[PBEsol] rock-salt InN (Fm-3m), on the lattice of HfN (remark: doubtful): bulk elastic modulus = 270 GPa [lab value: unstrained InN (rocksalt, Fm-3m): bulk modulus 170 GPa]
[r2SCAN] 3C-carborundum (remark: without LO-TO splitting): ω_max(Γ) = 798 cm^-1 [lab value: highest zone-centre phonon 797.5 cm⁻¹ (3C (zinc blende), 292 K, FTIR reflectance)]
[RPBE] stannite-type Cu2ZnSiTe4 (remark: doubtful: it includes the strain energy of another functional's geometry): E_form = -0.1 eV per atom
[WC] rhombohedral ZnAuAlO4 (R3m) (remark: doubtful: it includes the strain energy of another functional's geometry): E_form = -1.4 eV per atom
[r2SCAN] wurtzite SiGe (P63mc): cell volume per atom = 21 Å³/atom
[PET-OMat-S (machine-learned potential)] MoNb (P4/mmm) (remark: doubtful: the cell is unstable against strain in DFT): elastic constant C11 = 349.3 GPa, elastic constant C12 = 145.1 GPa, elastic constant C13 = 133.3 GPa, elastic constant C33 = 319.8 GPa, elastic constant C44 = 26.60 GPa
[r2SCAN] B1 columbium carbide, (001) plane strained biaxially by +2.4%: mean density of states in a window of roughly ±0.2 eV centred on E_F = 0.374 states/eV per atom, Fermi velocity averaged over the Fermi surface = 8.102 10⁵ m/s, strain energy = 27.95 meV/atom, average in-plane normal stress (+ tensile, − compressive) = 15.90 GPa
[PBE] monoclinic Nb3TiO8 (C2/m), (001) plane strained biaxially by -3%: cell volume per atom = 11 Å³/atom
[r2SCAN+D3(BJ)] cubic Ca2TiSiO6 (Fm-3m), (001) plane strained biaxially by +4.5%: strain energy = 48.61 meV/atom, average in-plane normal stress (+ tensile, − compressive) = 15.82 GPa
[PBEsol] rhombohedral TiWCN (R3m): E_form = -0.8 eV per atom
[PBEsol] MgZnSe2 (Fd-3m): crystal density = 5.330 g/cm^3, mean NN distance = 2.663 Å, a-axis length = 10.73 Å
[PBEsol] CuAu-ordered Ga2PAs (P-4m2): lowest optical phonon frequency at Γ (imaginary shown as negative) = 85.51 cm^-1
[SevenNet-0 (machine-learned potential)] trigonal Sn2SSe (P3m1): lowest optical phonon frequency at Γ (imaginary shown as negative) = 30.92 cm^-1
[LAK] orthorhombic BiNbZr2H6 (Amm2), under an applied pressure of 1.5 GPa: calculated E_g = 0.0 eV
[PBE] trigonal Sn2GeS3 (P-3m1): cell volume per atom = 23 Å³/atom
[GW (G0W0 from PBEsol)] orthorhombic Sr2PdO3 (Immm), (100) plane strained biaxially by +1.5% (remark: doubtful: the step to a band edge, which was taken from another method's bands, may not hold here): calculated direct gap E_g,dir = 1.763 eV